Calculated properties

SnGeS3 [P21/c] / r2SCAN+D4 / volume: 25.4 Å³ per atom [observed: volume = 24.47 Å³/atom (diffraction)]
CuHg(SeO3)2 [P21/c] / PBEsol / volume: 14.7 Å³ per atom [observed: volume = 14.51 Å³/atom (293 K, diffraction)]
B2 RhSc / optB86b-vdW / volume: 16.4 Å³ per atom [observed: volume = 16.45 Å³/atom (diffraction)]
orthorhombic PtPr [Pnma] / r2SCANh / volume: 24.6 Å³ per atom
rock-salt BaTe [Fm$\bar{3}$m] / vdW-DF3-opt2 / volume: 42.5 Å³ per atom [observed: volume = 42.62 Å³/atom (diffraction)]
PrNi [Cmcm] / revPBE / volume: 23.2 Å³ per atom [observed: volume = 22.06 Å³/atom (diffraction)]
Laves phase Bi$_{2}$Cs / optB88-vdW / volume: 38.7 Å³ per atom
hexagonal IrSi$_{3}$ [P6$_{3}$mc] / rev-vdW-DF2 / volume: 15.7 Å³ per atom [observed: volume = 13.57 Å³/atom (diffraction)]
monoclinic MoF$_{5}$ [C2/m] / B3LYP (remark: it relaxed far from the starting structure) / volume: 31.6 Å³ per atom [observed: volume = 14.65 Å³/atom (diffraction)]
rhombohedral K$_{2}$MgC$_{2}$O$_{6}$ [R$\bar{3}$m] / r2SCAN+rVV10 / volume: 11.7 Å³ per atom
cubic Pd$_{3}$Lu [Pm$\bar{3}$m] / PBE / volume: 17.1 Å³ per atom [observed: volume = 16.43 Å³/atom (diffraction)]
rutile CoF$_{2}$ / PBE / volume: 12.0 Å³ per atom [observed: volume = 11.68 Å³/atom (293 K, diffraction)]
pyrochlore Ta$_{2}$Sn$_{2}$O$_{7}$ / BLYP / volume: 14.4 Å³ per atom [observed: volume = 13.08 Å³/atom (diffraction)]
trigonal Nb$_{4}$Sr$_{5}$O$_{15}$ [P$\bar{3}$c1] / r2SCAN+rVV10 / volume: 13.2 Å³ per atom [observed: volume = 13.30 Å³/atom (293 K, diffraction)]
rhombohedral BiTlTe$_{2}$ [R$\bar{3}$m] / AM05 / volume: 34.4 Å³ per atom
tetragonal Sn$_{2}$Rh [I4/mcm] / LAK / volume: 20.9 Å³ per atom [observed: volume = 19.37 Å³/atom (diffraction)]
bcc Fe [Im-3m] / LAK / volume: 12.7 Å³ per atom [observed: volume = 11.78 Å³/atom (diffraction)]
spinel FeCr2S4 [Fd-3m] / vdW-DF-cx / volume: 16.7 Å³ per atom [observed: volume = 17.85 Å³/atom (diffraction)]
θ-Al$_{13}$Fe$_{4}$ [C2/m] / PBEsol / volume: 14.0 Å³ per atom
Ba3Bi2TeO9 [P-3c1] / PBE / volume: 17.0 Å³ per atom [observed: volume = 16.41 Å³/atom (diffraction)]
A-type Pr$_{2}$O$_{3}$ [P$\bar{3}$m1] / revTPSS / volume: 15.8 Å³ per atom [observed: Pr2O3 (P321): volume = 15.40 Å³/atom (diffraction)]
CaGeO3 perovskite [Pnma] / r2SCAN / volume: 10.4 Å³ per atom [observed: volume = 10.32 Å³/atom (diffraction)]
hexagonal Pd$_{2}$Si / HSEsol / volume: 13.7 Å³ per atom [observed: volume = 13.94 Å³/atom (diffraction)]
ZnAs2 [P21/c] / PBE+D3 / volume: 23.1 Å³ per atom [observed: volume = 23.29 Å³/atom (diffraction)]